Calculated properties

Within DFT-PBEsol, SrPdIrAl₅ (Imm2) is found to have a ΔEf of -0.64 eV/atom.
Within MACE-MPA-0 (machine-learned potential), ordered Cs₁.₅Na₁.₅As (P3m1) is found to have a frequency of the lowest Γ-point optical mode (negative values denote imaginary frequencies) of 20.11 cm^-1.
Within DFT (LDA), MgMoN2 (P63/mmc) (+1.5% biaxial strain in the (0001) plane) is found to have a harmonic mean of the directional hole effective masses of 0.390 mₑ.
Within OFR2, MgCeNi₂P₂ (P-3m1) is found to have an electronic density of states near the Fermi level (within about 0.2 eV) of 0.596 states/eV per atom.
Within rVV10, Pt₄ZrSTe₉ (Cm) is found to have an electronic density of states near the Fermi level (within about 0.4 eV) of 0.337 states/eV per atom.
Within PET-OMAD-S (machine-learned potential), Cu₄Al (P2₁3) (+1% (110) biaxial strain) is found to have an E(ε) − E(0) of 1.540 meV atom⁻¹ and a mean in-plane stress (negative in compression) of 2.037 GPa.
Within PET-OMAD-S (machine-learned potential), alpha-TiAu (+3% (110) biaxial strain) is found to have an E(ε) − E(0) of 24.75 meV atom⁻¹ and a mean in-plane stress (negative in compression) of 7.491 GPa.
cubic SrSnO₃ (Pm-3m) was studied in SG4, where its CBM effective mass equals 0.20 mₑ.
SnSTe (R-3m) was studied in SCAN+rVV10, where its electronic density of states near the Fermi level (within about 0.2 eV) equals 0.302 states/eV per atom and its relative total energy (P2/m phase taken as zero) equals 50.18 meV atom⁻¹.
Within DFT (r2SCAN), MnAgF₆ (R-3) (remark: doubtful) is found to have a ΔEf of -2.13 eV/atom.
Pb₂Cd₂SnSe₅ (R-3m) (R-3m chemical order, 25% hetero-pairs) was studied in PET-OMat-S (machine-learned potential), where its ΔEf equals -0.50 eV/atom.
Li₃TaNb₂Co₃Al₃ (Imm2) (Imm2 chemical order, 100% hetero-pairs) was studied in SevenNet-0 (machine-learned potential), where its cell volume per atom equals 13.5 Å3/atom.
Within DFT-PBEsol, MoAu₃Ni (C2/c) is found to have a cell volume per atom of 15.3 Å3/atom.
Within HLE17, NaFe2BiO6 (R3) (spins ferromagnetic) is found to have a net spin moment of 0.80 μB/atom.
ordered Ba₀.₅Sr₀.₅Mg₂.₅Hg₂.₅ (Pmmm) was studied in PET-OMat-S (machine-learned potential), where its ΔEf equals -0.30 eV/atom.
Within r2SCAN-L, CuAu₂Sb (Pmmm) (remark: doubtful) is found to have an electronic density of states near the Fermi level (within about 0.2 eV) of 0.383 states/eV per atom and a mean Fermi speed of 9.483 10⁵ m/s.
CsRb₄CuSb₂ (R-3m) was studied in DFT (r2SCAN), where its cell volume per atom equals 40.8 Å3/atom.
C2HgN2 (I-42d) (at 6 GPa) was studied in HSE06+D3, where its lattice parameter a equals 9.101 Å, its cell length c equals 7.824 Å, its ρ_calc equals 5.179 g/cm³, its ⟨dNN⟩ equals 1.328 Å, its minimum distance from N to its nearest neighbors equals 1.153 Å and its largest N–ligand distance in the first coordination shell equals 1.153 Å. When C2HgN2 (tetragonal, I-42d) at ambient pressure is measured, a = 9.68, c = 8.9 Å and the density is 4 g/cm³ (298 K).
Within PET-OMAD-S (machine-learned potential), BaTiP2 (Cmcm) is found to have a cell volume per atom of 23.1 Å3/atom.
Within AM05, ZrPtGe (Pnma) (-1% (001) biaxial strain) is found to have an electronic density of states near the Fermi level (within about 0.4 eV) of 0.287 states/eV per atom.
Within MACE-MPA-0 (machine-learned potential), Ir5Ni3 (I-4m2) is found to have a shear modulus (VRH average) of 134.0 GPa, a VRH-averaged elastic modulus E of 351.8 GPa, a second-order elastic constant C11 of 442.3 GPa, a second-order elastic constant C12 of 247.0 GPa, a second-order elastic constant C13 of 244.6 GPa and a second-order elastic constant C33 of 463.2 GPa.
Nb₂W₂CN₂ (C2) (ordered Imm2 structure) was studied in PET-MAD-S 1.6 (machine-learned potential), where its cell volume per atom equals 11.6 Å3/atom.
CrPd2Au6 (C2/m) was studied in vdW-DF-C09, where its electronic density of states near the Fermi level (within about 0.2 eV) equals 0.467 states/eV per atom, its near-EF spin polarization equals 29.03 % and its largest local spin magnetic moment μ_spin equals 3.607 μ_B.
LiI (P6₃/mmc) was studied in PET-OMAD-S+D3(BJ) (machine-learned potential), where its cell volume per atom equals 23.7 Å3/atom. In experiments on LiI (Fm-3m), the volume is 27.00 Å³/atom (diffraction).